Calculated properties

We ran r2SCAN+rVV10 on ZnPrCsSeS2 (Pnma, No. 62) and found that its formation energy is -1.69 eV/atom. When gold(I) iodide (AuI) (F-43m, No. 216) is calculated with r2SCAN+rVV10, the formation energy is 0.16 eV/atom. When AuI (P42/ncm) is measured, the formation enthalpy is 0 eV/atom (powder, 298.15 K, evaluated thermochemical table). We ran HSE06 on magnesium orthosilicate (Mg2SiO4) (R-3, No. 148) and found that its formation energy is -2.91 eV/atom. In the lab, Mg2SiO4 (Pnma) shows a formation enthalpy of -2177 kJ/mol, or -3.223 eV/atom (298 K, Kubaschewski's thermochemical tables). We ran r2SCAN on the Ho-Cu-In compound Ho2Cu2In (P4/mbm, No. 127) and found that its formation energy is -0.45 eV/atom. We ran r2SCAN+rVV10 on ZnGa2GeP4 (I-42m) and found that its formation energy is -0.40 eV/atom. We ran r2SCAN on MgThAsN (P4/nmm, No. 129) and found that its formation energy is -1.49 eV/atom. We ran r2SCAN+D4 on Y4HfN3Cl4 (R-3m) and found that its formation energy is -2.21 eV/atom. We ran r2SCAN on Ga2Ge2S7 (Cmc21, No. 36) and found that its formation energy is -0.57 eV/atom. We ran r2SCAN on AgSi2AsP2 (Imm2) and found that its formation energy is -0.10 eV/atom. We ran HSE06 on Be5Si2N6 (C2/c) and found that its formation energy is -1.21 eV/atom. When the zinc platinum oxide ZnPt2O3 (I-4m2, No. 119) is calculated with r2SCAN, the formation energy is -0.79 eV/atom. When LuYGaSbO7 (C2/c) is calculated with r2SCAN, the formation energy is -2.82 eV/atom. We ran r2SCAN+rVV10 on the lithium tin sulfide LiSn2S4 (Fd-3m, No. 227) and found that its formation energy is -0.71 eV/atom. When the cesium potassium palladium carbide Cs2K4Pd3C6 (C2221, No. 20) is calculated with r2SCAN, the formation energy is -0.04 eV/atom. When SbBrF2 (P21, No. 4) is calculated with r2SCAN+D4, the formation energy is -1.86 eV/atom. We ran r2SCAN on Zn3BeSe4 (P-43m) and found that its formation energy is -0.86 eV/atom. When the yttrium platinum germanide Y2Pt6Ge (C2/m, No. 12) is calculated with r2SCAN, the formation energy is -1.03 eV/atom. We ran r2SCAN+U on NiMn(CO3)2 (R-3) and found that its formation energy is -1.68 eV/atom. We ran r2SCAN on the calcium yttrium hafnium nitride CaYHf2N4 (R-3m, No. 166) and found that its formation energy is -1.93 eV/atom. We ran r2SCAN+rVV10 on the potassium palladium vanadium oxide K2PdV2O7 (C2/c, No. 15) and found that its formation energy is -2.22 eV/atom. When Sr2CdBiAs (Cmc21) is calculated with r2SCAN+rVV10, the formation energy is -1.01 eV/atom. When Sc2OS2 (Immm) is calculated with HSE06, the formation energy is -2.45 eV/atom. We ran r2SCAN on SrPd2Al2 (P4/nmm) and found that its formation energy is -0.77 eV/atom. We ran PBE0 on AlFeBP3O12 (P-3, No. 147) and found that its formation energy is -2.43 eV/atom.